CsPbClI2 (Pmmm) / RPBE+D3 / mean electron effective mass 0.75 electron masses
In2Al5As5Sb2 (R3m), -1% (0001) biaxial strain / PET-OMat-S (machine-learned potential) / energy relative to the unstrained cell 1.979 meV/atom / mean in-plane stress, positive in tension -1.206 GPa
MnNi (Amm2) / LDA / volume 10.0 Å³ per atom [expt.: MnNi (P4/mmm): volume = 11.89 Å³/atom (diffraction)]
Hf4Ti4Si5 (Cmmm) / MACE-MPA-0 (machine-learned potential) (remark: doubtful: it relaxed to a cell whose proportions differ from the given one's by over 8%) / formation energy -0.32 eV per atom
CrOI, sheet / r²SCAN (remark: not the ground state) / mean electron effective mass 1.04 electron masses
Mo4Co3Ni5Sn4 (P-43m) / LDA / density of states within about 0.4 eV of the Fermi level 1.280 states/eV per atom
In2GaP3 (P3m1), +0.75% [0001] uniaxial strain / HSE06@PBE / calculated band gap 1.30 eV
2H delafossite copper(I) aluminate / PBE0 / calculated smallest direct gap 4.782 eV
Ag2SeTe (R-3m) / PET-OMat-S (machine-learned potential) (remark: without LO-TO splitting) / highest zone-center phonon frequency 130 cm⁻¹
YGa2N3 (P-3m1) / GGA-PBEsol / density 6.779 g/cm³ / mean distance to the nearest neighbour 2.200 Å / lattice constant a 3.181 Å / lattice constant c 7.556 Å / mean distance from the Ga site to its 6 nearest neighbours 2.183 Å
BaSrHf2O6 (Fm-3m) / HSE06@PBE (remark: doubtful: the cell's symmetry or starting geometry may have kept it from a lower structure) / calculated smallest direct gap 5.438 eV
MgPb2S2Se (Imm2), +1.5% biaxial strain in the (100) plane / MACE-MPA-0 (machine-learned potential) / volume 25.7 Å³ per atom
WMoS4 (P-6m2) / GGA-PBEsol / calculated smallest direct gap 1.554 eV [expt.: WMoS4 (alloy, P63/mmc): smallest direct gap = 1.92 eV (80 K, reflectance)]
Cr3Si-type triniobium aluminide, -3% biaxial strain in (001), no Poisson relaxation / CHGNet 0.3.0 (machine-learned potential) / energy relative to the unstrained cell 47.73 meV/atom / mean in-plane stress, positive in tension -15.77 GPa
MoNiP2 (P-3m1), +1.6% (0001) biaxial strain / GGA-PBEsol / strain normal to the (0001) plane -1.248 %
Heusler CrFe2Al / r²SCAN / net magnetic moment 1.10 μB per atom [expt.: saturation moment per atom = 0.417 μB (L2_1)]